First-principles data

Formula	Symmetry	Case	experiment	Method	Remark	Mean atomic volume [A^3/atom]
CH4N2Se	P21212	at 3 GPa	-	HSE06+D3	-	10.0
Mo2NiPt	Pmm2	at 2 GPa	-	r2SCAN+SOC	-	14.0
Hf-Cd compound HfCd	P4/nmm	-	-	DFT (PBEsol)	-	20.6
Zn₆Te₅O	I222	-	-	DFT (r2SCAN)	-	23.1
ZnPo	F-43m	-	volume 31.39 Å³/atom (diffraction)	DFT (PBEsol)	-	31.0
Cs₂TaOI₅	I4mm	-	-	hybrid DFT (HSE06)	-	44.6
nickeline (NiAs)	P6₃/mmc	+3% equibiaxial strain in (101̄0)	unstrained NiAs (P63/mmc): volume 14.07 Å³/atom (diffraction)	DFT (LDA)	-	13.8
palladium arsenide (Pd₂As)	Cmc2₁	-2.4% equibiaxial strain in (001)	unstrained Pd2As (Cmc21): volume 14.98 Å³/atom (diffraction)	DFT (r2SCAN)	-	15.4
palladium platinum germanide (PdPtGe)	P6₃mc	-	-	DFT (r2SCAN)	-	16.0
Ag7Al	Fmmm	-	-	hybrid DFT (HSE06)	-	17.3
GeO2	C2/m	+1% uniaxial strain along [001]	unstrained GeO2 (P42/mnm): volume 9.21 Å³/atom (diffraction)	SevenNet-0 (machine-learned potential)	-	22.3
BiAs₇S₁₂	Pm	+0.8% equibiaxial strain in (010)	-	r2SCAN+D3(BJ)	-	22.7
L21 MnPd₂In	-	+2% equibiaxial strain in (001)	-	SevenNet-l3i5 (machine-learned potential)	-	16.5
Mn₆C₂O	P4₂/mnm	-	-	r2SCAN+rVV10	-	10.9
In₄SiO₈	C2/m	-	-	DFT (r2SCAN)	-	13.0
ordered Rb₀.₅Na₂.₅As	Immm	-1% equibiaxial strain in (010)	-	hybrid DFT (HSE06)	-	31.5
MgHg4S5	P3m1	-	-	DFT (r2SCAN)	-	25.5
cadmium manganese telluride (CdMnTe₂)	Cm	-2% equibiaxial strain in (001)	-	DFT (PBEsol)	-	31.0
Hf₄Fe₄Cu₂Rh₂AlIn₃	Fmm2	+1% equibiaxial strain in (001)	-	DFT (r2SCAN)	doubtful	16.0
perovskite KTaO₃	-	-	volume 12.69 Å³/atom (298 K, diffraction)	DFT (LDA)	-	12.3
C₁₄H₈ClNO₂	P2₁2₁2₁	under 1.5 GPa pressure	C14H8ClNO2 (P212121) at ambient pressure: volume 10.99 Å³/atom (294 K, diffraction)	r2SCAN+D3(BJ)	-	9.4
Rh-Co compound Rh₅Co	P4/mmm	-3% axial strain in the [001] direction	-	MACE-MPA-0 (machine-learned potential)	-	13.6
lithium lead silicide (Li₂PbSi)	F4̄3m	-	-	PET-OMAD-S (machine-learned potential)	-	20.3
Zn₅Te₂SSe₂	P1	67% unlike-species pairs, P1 ordering	-	hybrid DFT (HSE06)	-	24.6
tantalum tin telluride (Ta₂SnTe₄)	Imm2	-	-	DFT (r2SCAN)	-	28.9
Mn-Pd-Ni compound Mn₂Pd₃Ni	C2/m	-	-	DFT (PBEsol)	-	13.7
Sc3RhCo2	I4/mmm	-	-	DFT (PBEsol)	-	15.1
AlY	Pm-3m	-	-	DFT (r2SCAN)	-	23.4
Pb₃SnSeSTe₂	Pm	40% unlike-species pairs, Pm ordering	-	SevenNet-0 (machine-learned potential)	-	31.4
Cu3SbSe4	Fmm2	-	Cu3SbSe4 (I-42m): volume 22.59 Å³/atom (diffraction)	DFT (PBEsol)	-	22.2
europium gold zinc germanide (EuAuZn₂Ge)	I4mm	-	-	DFT (PBEsol)	-	19.2
Cr3Si	Pm-3n	+3% biaxial strain in the (001) plane	unstrained Cr3Si (Pm-3n): volume 11.81 Å³/atom (diffraction)	SCAN	-	11.5